Computed values

CdBiS2Cl in C2/m, (010) surface, 7.9 Å film; PET-OMAD-S (machine-learned potential); specific surface energy 0.3 J/m^2
SnTa₃ in Pm-3n, #223, Cd at the Sn position (Cd_Sn), 25% Cd doping; PBEsol; mean density of states in a window of roughly ±0.4 eV centred on E_F 1.117 states/eV per atom
NiTeO₄(110) in Imma, #74, thickness t = 4.3 Å; HSE06 (remark: not the ground state); maximum site-projected spin moment 1.712 μ_B
Föppl-structure lithium peroxide; B3PW91; theoretical widest band gap in the vicinity of the Fermi level 4.631 eV; theoretical energy separation between the highest filled and lowest empty states 4.631 eV [lab value: optical gap 3.0 eV (powder, 295 K, UV/Vis diffuse reflectance)]
CaY5Se6 in C2/m; PBEsol; mean density of states in a window of roughly ±0.4 eV centred on E_F 0.425 states/eV per atom
NiMgSi in I4/mmm, #139, Ge at the Si position (Ge_Si), 1 in every 10 substituted; mBEEF; mean density of states in a window of roughly ±0.4 eV centred on E_F 0.484 states/eV per atom
HgZn₂Cd₃O₆ in C2/m, #12; TM (remark: doubtful: it includes the strain energy of another functional's geometry); mixing energy relative to CdHgO₂ and CdZnO₂ in the R-3m structure 27.97 meV/atom
Zr2CoGe in P21/m, (100) surface, 10.1 Å film; HISS (remark: doubtful: it includes the strain energy of another functional's geometry); specific surface energy 1.5 J/m^2